{"compound": "Nb2Pt7", "space_group": "C2/m, #12", "method": "DFT-r2SCAN", "volume per atom [A^3/atom]": 16.2}
{"compound": "Nb3P2", "space_group": "P4/mbm, #127", "method": "r²SCAN+SOC", "electronic density of states near the Fermi level (within about 0.2 eV) [states/eV per atom]": 0.621}
{"compound": "BiSbTe2Se2", "space_group": "Cm, #8", "method": "WC", "calculated minimum direct band gap [eV]": 0.400}
{"compound": "Al3Se2S", "space_group": "P3m1", "method": "rev-vdW-DF2", "elastic stiffness constant C33 [GPa]": 35.48, "elastic stiffness constant C44 [GPa]": 9.15, "Poisson's ratio (Hill)": 0.248}
{"compound": "MgAl2O4", "space_group": "Cmce, #64", "method": "DFT-PBEsol", "me* [m_e]": 0.36}
{"compound": "Co4PtRh3", "space_group": "R3m, #160", "system": "at 10 GPa", "method": "BEEF-vdW", "electronic density of states near the Fermi level (within about 0.2 eV) [states/eV per atom]": 1.233, "degree of spin polarisation around EF [%]": -21.99, "maximum spin magnetic moment on a single atom [μB]": 1.793}
{"compound": "Ni4AuAl3", "space_group": "P4/mmm, #123", "method": "LAK", "remark": "doubtful: it includes the strain energy of another functional's geometry", "formation energy [eV per atom]": -0.40}
{"compound": "AuCu3-type PuAl3", "system": "+4.5% biaxial strain in the (001) plane", "method": "mBEEF", "magnetic moment per atom [μ_B/atom]": 0.00}
{"compound": "ScNbO4", "space_group": "Cmmm, #65", "method": "DFT-r2SCAN", "formation energy [eV per atom]": -3.25}
{"compound": "L12 TiAl3", "space_group": "Pm-3m, #221", "method": "DFT-PBEsol", "compression modulus [GPa]": 112, "expt.": "TiAl3 (tI8, I4/mmm): bulk modulus = 105.6 GPa (polycrystal, average of single-crystal constants)"}
{"compound": "RbPbRhF6", "space_group": "F-43m, #216", "system": "on the lattice of RbBaRhF6", "method": "RS-DDH", "calculated band gap [eV]": 5.23}
{"compound": "BaAl2TiO6", "space_group": "R-3, #148", "system": "on the lattice of BaAl2HfO6", "method": "DFT-HSE06", "calculated band gap [eV]": 4.78}
{"compound": "NbMoRuCo", "space_group": "F-43m, #216", "system": "-2.4% uniaxial strain along [111]", "method": "DFT-PBEsol", "electronic density of states near the Fermi level (within about 0.2 eV) [states/eV per atom]": 1.474, "mean magnitude of the group velocity on the Fermi surface [10⁵ m/s]": 1.882, "degree of spin polarisation around EF [%]": -26.71, "maximum spin magnetic moment on a single atom [μB]": 0.340, "strain energy Es [meV/atom]": 5.613, "σ (uniaxial, tension positive) [GPa]": -6.541}
{"compound": "MoSeTe", "space_group": "P-3m1, #164", "method": "rev-vdW-DF2", "formation energy [eV per atom]": -0.44}
{"compound": "MgHgZn2Te4", "space_group": "Amm2", "method": "DFT-HSE06", "me* [m_e]": 0.09}
{"compound": "Ba6MgLi", "space_group": "I4/mmm, #139", "method": "DFT-r2SCAN", "volume per atom [A^3/atom]": 55.0}
{"compound": "ordered Mo0.75W0.25Te2", "space_group": "Imm2, #44", "system": "-0.75% biaxial strain in the (010) plane", "method": "rev-vdW-DF2", "volume per atom [A^3/atom]": 25.1}
{"compound": "Ti7Sb", "space_group": "I4/mmm, #139", "method": "DFT-r2SCAN", "volume per atom [A^3/atom]": 17.7}
{"compound": "Ca2LiGa3Al4", "space_group": "P-4m2, #115", "method": "DFT-PBEsol", "elastic stiffness constant C33 [GPa]": 126.5, "elastic stiffness constant C44 [GPa]": 43.17, "Poisson's ratio (Hill)": 0.217, "longitudinal sound velocity vl (polycrystalline) [km s⁻¹]": 5.668, "vt (polycrystal) [km s⁻¹]": 3.409, "Debye temperature ΘD from the average sound velocity [K]": 416.5}
{"compound": "CoSe2", "space_group": "C2/m", "system": "at 9 GPa", "method": "PBEsol+DMFT", "calculated band gap [eV]": 0.00, "expt.": "CoSe2 (Pa-3) at ambient pressure: band gap = 0 eV (a metal, no gap)"}
{"compound": "YNiAl4Ge2", "space_group": "R-3m, #166", "method": "PET-OMat-S (machine-learned potential)", "volume per atom [A^3/atom]": 18.8}
{"compound": "Ga2CuGeO5", "space_group": "P3m1, #156", "method": "r²SCAN+rVV10", "calculated band gap [eV]": 0.00}
{"compound": "HfZrTa2N4", "space_group": "R3m, #160", "system": "on the lattice of HfZrV2N4", "method": "DFT-r2SCAN", "average nearest-neighbor distance [Å]": 2.158, "average of the 6 shortest interatomic distances from the Ta site [Å]": 2.147}
{"compound": "Ba2HfSe4", "space_group": "P2_1/m, #11", "system": "+1.12% shear strain between [100] and [010]", "method": "OFR2", "calculated band gap [eV]": 2.29}
{"compound": "BaNi3", "space_group": "R-3m, #166", "method": "DFT-r2SCAN", "electronic density of states near the Fermi level (within about 0.2 eV) [states/eV per atom]": 0.818, "mean magnitude of the group velocity on the Fermi surface [10⁵ m/s]": 3.147}
{"compound": "BaSrSn2H12", "space_group": "R-3m", "method": "SevenNet-0 (machine-learned potential)", "formation energy [eV per atom]": -0.10}
{"compound": "monoclinic Cu2SiS3", "method": "r²SCAN+D3(BJ)-ATM", "calculated band gap [eV]": 1.69, "expt.": "band gap = 2.56 eV (powder)"}
{"compound": "Hf2ZrN", "space_group": "Cmmm, #65", "method": "DFT-HSE06", "calculated band gap [eV]": 0.00}
{"compound": "SrCuOF", "space_group": "P4/nmm, #129", "method": "BLYP+D3(BJ)", "volume per atom [A^3/atom]": 13.8}
{"compound": "Nb4Ru2CoCu", "space_group": "Amm2, #38", "method": "PET-OMat-S (machine-learned potential)", "volume per atom [A^3/atom]": 15.5}
{"compound": "Sc2PdSb3", "space_group": "P-4m2", "system": "-0.75% biaxial strain in the (001) plane", "method": "HSEsol", "calculated band gap [eV]": 0.00}
{"compound": "chalcopyrite AgAlSe2", "space_group": "I-42d", "method": "DFT-r2SCAN", "elastic stiffness constant C13 [GPa]": 51.84, "elastic stiffness constant C33 [GPa]": 69.83, "elastic stiffness constant C44 [GPa]": 21.43, "Poisson's ratio (Hill)": 0.365, "longitudinal sound velocity vl (polycrystalline) [km s⁻¹]": 4.101, "vt (polycrystal) [km s⁻¹]": 1.893}